Calculated properties

With r2SCAN meta-GGA, we obtain for SrIrZn2 (R3m) (-3% biaxial strain in the (0001) plane) a lattice constant a of 4.226 Å, a lattice constant c of 16.44 Å, a density of 8.045 g/cm³, a mean distance to the nearest neighbour of 2.647 Å, a shortest distance from Sr to its first shell of neighbours of 3.133 Å and a longest distance from Sr to its first shell of neighbours of 3.385 Å. Calculations on Y3Sc3PtSi2 (P-62m) with HSE06 hybrid DFT (remark: doubtful: it includes the strain energy of another functional's geometry) yield an energy of formation of -0.83 eV/atom. Calculations on NiSi2 (P4/mmm) with r2SCAN meta-GGA yield an energy of formation of -0.14 eV/atom. Experimentally, NiSi2 (Fm-3m) has a formation enthalpy of -20.85 kcal/mol (298 K). With MS0, we obtain for Ag2ZnSiTe4 (I-4) a hole mass (harmonic mean over directions) of 0.212 m_e. Calculations on Pt4Ta3Nb (I4/mmm) with r2SCAN meta-GGA yield a calculated band gap of 0.00 eV. Calculations on ZnRhF6 (R-3) (biaxial ε∥ = +2.4%, (0001) plane) with SevenNet-0 (machine-learned potential) yield a volume of 13.8 Å³/atom. Calculations on W3Rh5 (Amm2) with DFT-LDA (remark: doubtful: it includes the strain energy of another functional's geometry) yield an energy of formation of -0.22 eV/atom. Calculations on PbRe2O6 (P-31m) with DFT (PBEsol) (remark: doubtful) yield a shear modulus (Hill average) of 36.06 GPa, a Young's modulus (Hill average) of 96.29 GPa, an elastic constant C11 of 199.5 GPa, an elastic constant C12 of 122.1 GPa, an elastic constant C13 of 70.69 GPa and an elastic constant C33 of 84.09 GPa. Calculations on Ge4TeSeS4 (P1) with PET-MAD-S 1.6 (machine-learned potential) (remark: doubtful: it relaxed to a cell whose proportions differ from the given one's by over 8%) yield a volume of 34.3 Å³/atom. With DFT (PBEsol), we obtain for La3AlO (Pm-3m) a volume of 24.6 Å³/atom. With PET-OMAD-S (machine-learned potential), we obtain for Si (P21/m) (at p = 8 GPa) a volume of 18.9 Å³/atom. Experimentally, Si (Fd-3m) at ambient pressure has a volume of 20.02 Å³/atom (300 K, diffraction). Calculations on Re3Ru5 (P-6m2) with rev-vdW-DF2 (remark: doubtful: it includes the strain energy of another functional's geometry) yield an energy of formation of -0.05 eV/atom. Calculations on LiAgO (F-43m) with DFT (PBEsol) yield a volume of 12.5 Å³/atom. Calculations on CdIn2SeTe3 (P1) with r2SCAN meta-GGA yield a hole mass (harmonic mean over directions) of 0.275 m_e and a highest zone-centre vibration of the computed cell of 192.5 cm⁻¹. With HSE06 hybrid DFT, we obtain for In3AlAsSb3 (P3m1) a lowest optical phonon at the zone centre (negative if imaginary) of 31.42 cm⁻¹. Calculations on TaNbSi2C4 (P3m1) with r2SCAN meta-GGA yield a lowest optical phonon at the zone centre (negative if imaginary) of 71.91 cm⁻¹.